Computed values

Pd2FeAu (P4/mmm) by PET-OMat-S (machine-learned potential) (remark: without LO-TO splitting) -> top zone-centre optical mode 236 cm-1
SrPtH2 (R-3m) by HSE06 -> calculated minimum direct band gap 1.849 eV
In5NAs3Sb (R3m), at 1 GPa by PBEsol -> near-Fermi-level density of states (DOS, window half-width ≈ 0.2 eV) 0.097 states/eV per atom
LaAu (Cmcm) by r2SCAN -> V/N 27.7 Å³ per atom
ordered Ba0.5Sr0.5FBr (P4mm) by PBEsol -> calculated minimum direct band gap 4.675 eV
V2TaC2 (C2/c) by MACE-MPA-0 (machine-learned potential) -> ΔEf -0.57 eV/atom
Sb6S3Se2Te4 (Cm), at 3 GPa by optB88-vdW -> V/N 28.4 Å³ per atom
SrMgCu2Zn2 (P-3m1) by PET-OMat-S (machine-learned potential) -> V/N 19.8 Å³ per atom
Al4N3P (P3m1) by PET-OMat-S (machine-learned potential) -> softest optical mode frequency at q = 0 (negative if unstable) 120.9 cm-1
ZrN (P-62m), +2.4% biaxial strain in the (0001) plane, other dimensions held by r2SCAN-L -> near-Fermi-level density of states (DOS, window half-width ≈ 0.2 eV) 0.718 states/eV per atom, energy difference ΔE with respect to the unstrained lattice 21.79 meV/atom, mean biaxial stress (tension positive) 10.97 GPa
ThTeF2 (Pmmn), -0.8% [001] uniaxial strain by Hartree-Fock -> energy difference ΔE with respect to the unstrained lattice 0.427 meV/atom, uniaxial stress (+ tensile, − compressive) -0.815 GPa
wurtzite ZnTe (P63mc) by r2SCAN -> V/N 28.6 Å³ per atom [experimental value: volume 27.59 Å³/atom (diffraction)]